[PET-MAD-S 1.6 (machine-learned potential)] rhombohedral perovskite BiAlO3: volume = 11.1 Å³/atom
[r2SCAN+D3(BJ)] cesium diuranate (space group C2/m), ε_biax = +1.5% in the (001) plane: volume = 19.9 Å³/atom
[HSE06] NiAs-type AlAs (space group P63/mmc), -1% uniaxial strain along [0001]: volume = 17.9 Å³/atom [experiment: unstrained AlAs (F-43m): volume 22.67 Å³/atom (diffraction)]
[r2SCAN] beryllium diphosphide (space group P2_1/c), ε_biax = +0.5% in the (010) plane: volume = 16.4 Å³/atom
[vdW-DF-cx] Sr2RuS4 (space group I4/mmm), at 4 GPa: volume = 21.2 Å³/atom
[r2SCAN] AuBGeS4 (space group I-4): volume = 19.6 Å³/atom
[r2SCAN] Ba2La2CuAgO8 (space group Amm2): volume = 14.8 Å³/atom
[SevenNet-0 (machine-learned potential)] Fe3Pt2PdNi6 (space group Pmm2), at 2.5 gigapascals: volume = 12.1 Å³/atom
[HSE06] copper(I) dicyanamide (space group Pnma), ε_biax = +2% in the (001) plane (remark: doubtful: it relaxed to a cell whose proportions differ from the given one's by over 8%): volume = 18.3 Å³/atom
[r2SCAN+rVV10] cobalt niobate (space group P4_2/mnm): volume = 11.3 Å³/atom [experiment: CoNb2O6 (Pbcn): volume 11.32 Å³/atom (diffraction)]
[HSE06+D3(BJ)] TiSnSe2Te2 (space group P2/m): volume = 25.4 Å³/atom
[PET-MAD-S 1.6+D3(BJ) (machine-learned potential)] C12H4I4O2S4 (space group P-1): volume = 17.2 Å³/atom [experiment: volume 17.76 Å³/atom (300 K, diffraction)]
[PBEsol] Rb2InAsBr6 (space group R-3): volume = 34.2 Å³/atom
[MS0] Hf3Fe (space group Pnma): volume = 18.8 Å³/atom
[r2SCAN] CaMgZn2Se4 (space group Amm2): volume = 27.8 Å³/atom
[PBEsol] ScNi4Li (space group F-43m): volume = 12.4 Å³/atom
[SevenNet-l3i5 (machine-learned potential)] LuBiO2 (space group R-3m): volume = 17.4 Å³/atom
[PBEsol] MgMnSe2 (space group P-4m2), at 3 gigapascals: volume = 24.0 Å³/atom
[r2SCAN] Rb5CuBiP (space group R3m): volume = 37.4 Å³/atom
[PET-OMat-S (machine-learned potential)] In2B2Al3As7 (space group R3m), -3% biaxial strain in the (0001) plane: volume = 21.5 Å³/atom
[BLYP+D3] Zn4SnSiO8 (space group P3m1): volume = 12.0 Å³/atom
[HSE06] TiFeAs (space group P-62m): volume = 13.0 Å³/atom
[r2SCAN] Y4SeO2 (space group R-3m): volume = 19.6 Å³/atom
[HSE06+D3(BJ)] tantalum trisulfide (space group Cmcm): volume = 17.2 Å³/atom [experiment: TaS3 (P21/m): volume 18.55 Å³/atom (293 K, diffraction)]